{"compound": "LuYO3", "space_group": "P3m1", "system": "-1% uniaxial strain along [11-20]", "method": "AM05", "volume per atom [Å3/atom]": 12.7}
{"compound": "TaMoC2", "space_group": "P-3m1", "method": "SevenNet-l3i5 (machine-learned potential)", "lowest optical phonon frequency at Γ (imaginary shown as negative) [1/cm]": 76.86}
{"compound": "tetragonal AgGaS2", "method": "PET-OMAD-S (machine-learned potential)", "volume per atom [Å3/atom]": 21.0, "measured": "volume = 21.30 Å³/atom (diffraction)"}
{"compound": "AlSb", "space_group": "F-43m", "method": "LDA", "isotropic shear modulus μ (Hill approximation) [GPa]": 32.23, "isotropic Young's modulus in the Voigt–Reuss–Hill (VRH) scheme [GPa]": 81.24, "structural energy difference relative to the I-4m2 form [meV atom⁻¹]": -245.5, "measured": "shear modulus = 32.5 GPa (isotropic average), Young's modulus = 83 GPa (polycrystal, 298 K)"}